Within PET-OMat-S (machine-learned potential), trigonal Ru3Ir in P-3m1 (biaxial ε∥ = +1%, (11-20) plane) is found to have an average volume per atom of 14.2 Å³ per atom.
Within PBEsol, trigonal Ni2CuInBi in P3m1 is found to have an average volume per atom of 16.6 Å³ per atom.
monoclinic Hf2TiNiSi8 in Pm (biaxial ε∥ = +4.5%, (001) plane) was studied in PBEsol, where its average volume per atom equals 15.5 Å³ per atom.
hexagonal MgZn2O3 in P6_3mc (at 6 gigapascals) was studied in PW91, where its average volume per atom equals 11.7 Å³ per atom.
tetragonal IrCo2Cu2Al10 in P4mm (biaxial ε∥ = +2%, (001) plane) was studied in PBEsol, where its average volume per atom equals 16.0 Å³ per atom.
tetragonal AlCu in P4/mmm (-2.25% axial strain in the [110] direction) was studied in PBEsol, where its average volume per atom equals 13.0 Å³ per atom. In experiments on unstrained AlCu (C2/m), the volume is 14.03 Å³/atom (diffraction).
monoclinic ZrTaSi2 in P2_1/m (-0.8% axial strain in the [001] direction) was studied in PBEsol, where its average volume per atom equals 16.0 Å³ per atom.
KNa2SbCl6 in P4/m was studied in PET-MAD-S 1.6 (machine-learned potential), where its average volume per atom equals 30.8 Å³ per atom.
Within MACE-MPA-0 (machine-learned potential), trigonal LaLuAl2O6 in P-3m1 is found to have an average volume per atom of 12.5 Å³ per atom.
Within MACE-MPA-0 (machine-learned potential), rhombohedral Cd4HgSSe4 in R3m (at 6 gigapascals) is found to have an average volume per atom of 26.5 Å³ per atom.
Within PBEsol, LaNiSi in I41md (-1.5% biaxial strain in the (001) plane) is found to have an average volume per atom of 19.4 Å³ per atom.
Within PBE, Cs4HFBr2 in Cmmm (-3.6% biaxial strain in the (010) plane) is found to have an average volume per atom of 36.6 Å³ per atom.
Within r2SCAN, tetragonal Ba3ZrSn2O9 in P4/mmm is found to have an average volume per atom of 14.4 Å³ per atom.
CdI2-type hafnium disulfide (biaxial ε∥ = -0.8%, (0001) plane) was studied in PBE+D3(BJ), where its average volume per atom equals 21.2 Å³ per atom.
Within LDA, rhombohedral Ni2H in R-3m (without spin polarization) is found to have an average volume per atom of 7.4 Å³ per atom.
tetragonal BeCo3O4 in I-42m was studied in PET-OMat-S (machine-learned potential) (remark: not the ground state), where its average volume per atom equals 10.7 Å³ per atom.
Within PBE+D3(BJ), rhombohedral antimony selenide in R-3m is found to have an average volume per atom of 26.3 Å³ per atom. Experiment gives Sb2Se3 (Pnma) a volume of 27.09 Å³/atom (diffraction).
zinc-blende CdTe in F-43m (at 2 GPa) was studied in LDA, where its average volume per atom equals 31.9 Å³ per atom. As measured, CdTe (F-43m) at ambient pressure has a volume of 34.01 Å³/atom (diffraction).
orthorhombic PbPdS2 in Imma was studied in PBEsol, where its average volume per atom equals 21.4 Å³ per atom.
In4BP4As in Imm2 was studied in SCAN, where its average volume per atom equals 22.8 Å³ per atom.
monoclinic HfZrS4 in P2_1/m was studied in PET-OMAD-S (machine-learned potential), where its average volume per atom equals 19.3 Å³ per atom.
Within EAM (force field), L10 FeNi is found to have an average volume per atom of 10.3 Å³ per atom. When it is measured, the volume is 11.49 Å³/atom (diffraction).
trigonal CdZn5O6 in P3m1 was studied in PBE, where its average volume per atom equals 13.1 Å³ per atom.
monoclinic Ta4NbHfC4 in C2/m was studied in PBE, where its average volume per atom equals 13.1 Å³ per atom.